Compound & Space group & Theory & Remark & Calculated band-gap energy [eV] & measured \\
\hline
AgAlF$_{6}$Mg & P4$_{2}$/mmc & r²SCAN & - & 3.65 & - \\
ThOsAl2P & I4mm & r²SCAN & - & 0.00 & - \\
Mg2Al2Se3S2 & P-3m1 & HSE & - & 2.40 & - \\
Ra3Dy4O9 & R32 & HSE & 4f levels left out & 4.36 & - \\
CrMnRbSe$_{2}$ & P3m1 & HSE & - & 0.36 & - \\
LiThIrSn & F-43m & r²SCAN & - & 1.05 & - \\
CoNi$_{3}$Pt$_{4}$ & R$\bar{3}$m & r²SCAN & - & 0.00 & - \\
KSnAs & P-43m & HSE & - & 1.22 & KSnAs (P63mc): band gap 0.65 eV (powder, diffuse reflectance) \\
LiLuSe$_{2}$ & P2/m & HSE & - & 2.13 & - \\
Cs2PbSnBi2 & P3m1 & HSE & - & 0.37 & - \\
HgNa$_{2}$S$_{2}$ & C2/m & HSE & - & 3.34 & - \\
tetragonal O$_{5}$PV$_{2}$ & - & r²SCAN+U & - & 0.00 & O5PV2 (C2/c): band gap 0.48 eV (thermal activation of resistivity) \\